Computed values

cubic ReO3, at 3 GPa; DFT-HSE06 (remark: without LO-TO splitting); top zone-centre optical mode 741 1/cm
TiAl2Si (#63); DFT-HSE06 (remark: without LO-TO splitting); top zone-centre optical mode 436 1/cm
HfZr2S3Se3 (P3m1); rVV10 (remark: without LO-TO splitting); top zone-centre optical mode 311 1/cm
In2AlP2Sb (#156); DFT-HSE06 (remark: without LO-TO splitting); top zone-centre optical mode 360 1/cm
As4Se2S (#166), at 1.5 GPa; rVV10 (remark: without LO-TO splitting); top zone-centre optical mode 265 1/cm
tetragonal LaVO4, at 3 GPa; DFT-PBEsol (remark: without LO-TO splitting); top zone-centre optical mode 888 1/cm; vs measured: LaVO4 (P21/c) at ambient pressure: highest zone-centre phonon = 882 cm⁻¹ (single crystal, polarized Raman)
ZnZrO3 (#148); rigid-ion Morse (force field) (remark: without LO-TO splitting); top zone-centre optical mode 787 1/cm
KLuPo2 (#194); DFT-r2SCAN (remark: without LO-TO splitting); top zone-centre optical mode 146 1/cm
KAg3SnSe4 (#215); DFT-PBEsol (remark: without LO-TO splitting); top zone-centre optical mode 243 1/cm
AlAs (Pa-3), on the lattice of GaAs; DFT-PBEsol (remark: without LO-TO splitting); top zone-centre optical mode 346 1/cm; vs measured: unstrained AlAs (zinc blende, F-43m): highest zone-centre phonon = 363 cm⁻¹ (Raman)
Hf2V3Co (R-3m); DFT-PBEsol (remark: without LO-TO splitting); top zone-centre optical mode 331 1/cm
Ag4HfTe3S (#8); DFT-PBEsol (remark: without LO-TO splitting); top zone-centre optical mode 349 1/cm
GeSi3 (#156), at 2 GPa; DFT-PBEsol (remark: without LO-TO splitting); top zone-centre optical mode 502 1/cm; vs measured: Si0.75Ge0.25 (diamond-type random alloy, Fd-3m): highest zone-centre phonon = 502 cm⁻¹ (film, 300 K, Raman scattering)
NaSr2LaS4 (#10); DFT-r2SCAN (remark: without LO-TO splitting); top zone-centre optical mode 276 1/cm
Ga2AlNAs2 (#156), constrained to the In2AlNAs2 lattice; DFT-PBEsol (remark: without LO-TO splitting); top zone-centre optical mode 509 1/cm
CdZn3Se3Te (#8), +3% strain along [001], no Poisson relaxation; DFT-r2SCAN (remark: without LO-TO splitting); top zone-centre optical mode 193 1/cm